Computed values

At the GGA-PBEsol level, CeFeGe$_{3}$ in I4mm (-1% uniaxial strain along [001]) shows a min. optical phonon freq. at Γ (imag. as negative) of 108.2 cm^-1.

At the r²SCAN level, Hf$_{3}$Mg$_{2}$ in R$\bar{3}$m shows a V/N of 21.5 Å^3/atom.

At the r²SCAN level, Ta$_{4}$Ru$_{3}$Al in P4/mmm shows a density of states within about 0.2 eV of the Fermi energy of 0.820 states/eV per atom.

At the GW (G0W0@r²SCAN) level, ordered Cd$_{0.25}$Zn$_{0.75}$Se in R3m shows a theoretical band gap E$_{g}$ of 2.03 eV. In experiments on Cd0.25Zn0.75Se (alloy, F-43m), the band gap is 2.46 eV (film, 15 K, photoluminescence).

According to HSE, InCdAs$_{2}$ in P2/m has a theoretical band gap E$_{g}$ of 0.00 eV.

At the mTASK level, BaCu2SiS4 in I-42m shows an effective mass of electrons of 0.32 m₀.

At the r²SCAN level, Mg$_{2}$LaNbO$_{6}$ in I4/m shows an effective mass of electrons of 0.36 m₀.

At the PET-MAD-S 1.6 (machine-learned potential) level, SrHN in Cmcm shows a formation energy from the elements of -0.82 eV atom⁻¹.

According to GGA-PBEsol, BaCu$_{2}$AsP in I4mm (on the lattice of BaRh2AsP) has a c-axis resistivity–mean free path product of 22.84 10⁻¹⁶ Ω m².

According to MACE-MPA-0 (machine-learned potential), Zr$_{3}$Si$_{4}$C$_{7}$ in R3m has a formation energy from the elements of 0.02 eV atom⁻¹.

At the PET-MAD-S 1.6+D3(BJ) (machine-learned potential) level, Cs$_{2}$NaAlH$_{6}$ in Fm$\bar{3}$m shows a V/N of 15.5 Å^3/atom.

According to HSE06+D3(BJ), Y2In2Se5S in Cm (-4.5% uniaxial strain along [001], other dimensions held) has a theoretical minimum direct band gap of 1.424 eV, a strain energy of 15.23 meV atom⁻¹ and a uniaxial stress σ (positive in tension) of -4.110 GPa.

According to r²SCAN, ordered Cs$_{0.2}$Rb$_{0.8}$Cl in Immm has an effective mass of electrons of 0.43 m₀.

At the GW (G0W0@PBE) level, WO3 in P4/nmm (+3% shear strain between [001] and [110]) shows a theoretical minimum direct band gap of 1.587 eV. Experiment gives unstrained WO3 (P21/c) a smallest direct gap of 3.5 eV (direct optical gap, photoelectrochemical).

At the HSE06+D3(BJ) level, ZrSn$_{3}$S$_{4}$Se$_{4}$ in P3m1 shows a theoretical minimum direct band gap of 1.122 eV.

At the GGA-PBEsol level, BaSr3Li4Sb4 in C2/m shows a min. optical phonon freq. at Γ (imag. as negative) of 57.80 cm^-1.

According to GGA-PBEsol, Zr2GaP in Cmcm has a theoretical band gap E$_{g}$ of 0.00 eV.

At the TASK level, Zr$_{4}$Rh$_{4}$AsP$_{3}$ in P$\bar{4}$3m (remark: doubtful) shows an effective mass of electrons of 0.47 m₀.

According to r²SCAN+D3(BJ)-ATM, CdBi$_{2}$HfO$_{6}$ in R3 (on the lattice of MgBi2HfO6) has a static dielectric constant ε$_{0}$ of 31.9.

According to GGA-PBEsol, Rb$_{2}$AuBr in R$\bar{3}$m (remark: doubtful) has a directional harmonic mean hole mass ⟨1/m$_{h}$*⟩⁻¹ of 3.229 m₀.

At the GGA-PBEsol level, GeSi10C in P3m1 (+0.75% biaxial strain in the (11-20) plane) shows a strain energy of 1.193 meV atom⁻¹ and a mean in-plane normal stress in the tension-positive convention of 1.469 GPa.

At the DFT-LDA level, LaHBrI in R3m shows a V/N of 25.9 Å^3/atom.

According to GGA-PBEsol, Mo$_{2}$IrSi$_{3}$ in P4/mmm (+1% biaxial strain in the (110) plane) (remark: without LO-TO splitting) has a top zone-centre optical mode of 367 cm^-1.

According to MACE-MPA-0 (machine-learned potential), SrPd$_{2}$GeP in I4mm has a bulk modulus B$_{0}$ of 78 GPa.

According to r²SCAN, MgLaAuP2 in P3m1 has a theoretical minimum direct band gap of 1.139 eV.

At the PBEsol+D3(BJ) level, BaMg2P2 in Fddd (remark: doubtful: it includes the strain energy of another functional's geometry) shows a total-energy difference E − E_I4/mmm of 46.97 meV atom⁻¹.

At the DFT-LDA level, Al3N2P in P3m1 (+4.5% shear strain between [0001] and [11-20]) shows a density of states within about 0.4 eV of the Fermi energy of 0.057 states/eV per atom.

At the GGA-PBEsol level, CuAu-ordered CuInTe2 in P-4m2 shows a V/N of 29.6 Å^3/atom. Measurements on CuInTe2 (I-42d) find a volume of 29.33 Å³/atom (diffraction).

At the HSE level, ordered Mo$_{0.5}$W$_{0.5}$V$_{2}$ in F$\bar{4}$3m shows a V/N of 13.9 Å^3/atom.

At the r²SCAN+rVV10 level, SnCdSeTe in P63mc shows a min. optical phonon freq. at Γ (imag. as negative) of 14.99 cm^-1.

At the r²SCAN level, TaTiCrRu in P4mm (remark: without LO-TO splitting) shows a top zone-centre optical mode of 311 cm^-1.

According to GGA-PBEsol, LaYMn$_{2}$Co$_{2}$P$_{4}$ in C222 has a Debye temperature derived from elastic moduli of 512.9 K.